DFT results

- trigonal PtSSe (space group P3m1, no. 156), Cr_Pt, 1 in 9: rev-vdW-DF2 length of lattice vector a 3.666 Å, c-axis lattice parameter 4.949 Å, mean distance between the dopant and its 6 nearest neighbours 2.441 Å, change in average atomic volume -0.173 %
- trigonal Ge₄SnC₃ (space group P3m1, no. 156): PBE length of lattice vector a 3.514 Å, c-axis lattice parameter 12.12 Å
- trigonal Hg₂ZnS₂Se (space group P3m1, no. 156): PBE length of lattice vector a 4.157 Å, c-axis lattice parameter 10.35 Å
- InGaAl2Sb4 (space group I-42m): r2SCAN length of lattice vector a 6.269 Å, c-axis lattice parameter 12.48 Å
- trigonal WHfS₂Se₂ (space group P3m1, no. 156): rev-vdW-DF2 length of lattice vector a 3.402 Å, c-axis lattice parameter 12.63 Å
- cubic AlN (space group F4̄3m, no. 216): PBEsol length of lattice vector a 4.380 Å, mass density 3.240 g cm⁻³, avg. NN distance r_NN 1.897 Å, average nearest-neighbor distance around N (CN = 4) 1.897 Å; vs experimental value: a = 4.373 Å (zincblende); AlN (P63mc): density = 3.2 g/cm³ (theoretical density)
- tetragonal CsCd₄As₃ (space group P4/mmm, no. 123), Sr_Cs, 1 in 4: r2SCAN length of lattice vector a 4.539 Å, c-axis lattice parameter 10.56 Å, mean distance between the dopant and its 20 nearest neighbours 4.101 Å, change in average atomic volume -3.596 %
- C54 TiSi₂ (space group Fddd, no. 70), Ga_Si, 6.25% Ga: PBEsol length of lattice vector a 4.777 Å, unit cell dimension b 8.205 Å, c-axis lattice parameter 8.532 Å, mean distance between the dopant and its 10 nearest neighbours 2.684 Å, change in average atomic volume 1.039 %
- ZnTe, thin film exposing the (101̄0) face, about 11 Å thick: PBEsol length of lattice vector a 4.279 Å, unit cell dimension b 7.043 Å, avg. NN distance r_NN 2.582 Å, thickness between the outermost atoms 9.133 Å
- ZrCuSiAs (space group P4/nmm): r2SCAN length of lattice vector a 3.651 Å, c-axis lattice parameter 9.715 Å, mass density 6.612 g cm⁻³, avg. NN distance r_NN 2.588 Å, shortest interatomic contact 2.501 Å; vs experimental value: a = 3.674, c = 9.571 Å
- cubic BaHg (space group Pm3̄m, no. 221): PBE length of lattice vector a 4.210 Å; vs experimental value: a = 4.133 Å (CsCl type)
- η-carbide-type Zr₄Pd₂O, N_O, 1 in 4: PBEsol length of lattice vector a 12.38 Å, mean distance between the dopant and its 6 nearest neighbours 2.267 Å, change in average atomic volume 0.018 %
- monoclinic SnSi₄C₂Ge₃ (space group Cm, no. 8): PBEsol length of lattice vector a 12.20 Å, unit cell dimension b 3.643 Å, c-axis lattice parameter 8.987 Å, mass density 4.516 g cm⁻³, avg. NN distance r_NN 2.079 Å, conventional unit cell angle β 119.5 degrees
- CdI2-type SnSe₂: PBE+D3(BJ) length of lattice vector a 3.835 Å, c-axis lattice parameter 5.999 Å, mass density 6.013 g cm⁻³, avg. NN distance r_NN 2.727 Å, avg. interlayer spacing 5.999 Å; vs experimental value: a = 3.811, c = 6.136 Å (diffraction), density = 6.01 g/cm³ (trigonal)
- alpha-PbO2-type GeO₂, Ag_Ge, 12.5% Ag: r2SCAN length of lattice vector a 4.357 Å, unit cell dimension b 5.416 Å, c-axis lattice parameter 4.825 Å, mean distance between the dopant and its 6 nearest neighbours 2.039 Å, change in average atomic volume 3.438 %
- fluorite-type SrF₂, Ag_Sr, 1 in 8: r2SCAN length of lattice vector a 5.758 Å, mean distance between the dopant and its 8 nearest neighbours 2.425 Å, change in average atomic volume -2.048 %